When zinc-blende gallium bismuthide (-1% biaxial strain parallel to (110)) is calculated with DFT (PBE), the volume per atom is 33.2 Å3/atom.
When lead selenite (PbSeO₃) (P2₁/m) is calculated with PET-MAD-S 1.6 (machine-learned potential), the volume per atom is 16.0 Å3/atom. Measurements on PbSeO3 (P21/m) find a volume of 16.00 Å³/atom (diffraction).
When beta-lithium aluminide (+1% uniaxial deformation along [001]) is calculated with PBE+D3(BJ), the volume per atom is 15.2 Å3/atom.
We ran DFT (PBEsol) on HfNbSe₄ (hafnium niobium selenide) (R3̄m) (under 6 GPa pressure) and found that its volume per atom is 18.7 Å3/atom.
When intermetallic MgLuIn₃Tl₃ (P4̄m2) (+1% biaxial strain parallel to (001)) is calculated with PET-OMat-S (machine-learned potential), the volume per atom is 26.4 Å3/atom.
We ran MACE-MPA-0 (machine-learned potential) on intermetallic La₂Ag₄MgCd (P4/mmm) and found that its volume per atom is 24.3 Å3/atom.
When NiSi (Pmmn) (+1.2% uniaxial strain along [010]) is calculated with DFT (PBEsol), the volume per atom is 11.3 Å3/atom. As measured, unstrained NiSi (Pnma) has a volume of 12.10 Å³/atom (diffraction).
We ran MACE-MPA-0 (machine-learned potential) on Y₂InGaO₆ (yttrium indium gallium oxide) (P6̄m2) (under 4 GPa pressure) and found that its volume per atom is 13.4 Å3/atom.
We ran DFT (PBEsol) on YSc2N3 (P-3m1) (+2% biaxial strain in the (10-10) plane) and found that its volume per atom is 12.6 Å3/atom.
We ran DFT (PBE) on CaGaSiH (P3m1) and found that its volume per atom is 17.5 Å3/atom. Experiment gives it a volume of 17.26 Å³/atom (diffraction).
We ran DFT (LDA) on YB6 (Pm-3m) and found that its volume per atom is 9.4 Å3/atom.
When CrSO₆ (I4/mmm) (under 7.5 GPa pressure) is calculated with DFT (PBE), the volume per atom is 10.2 Å3/atom.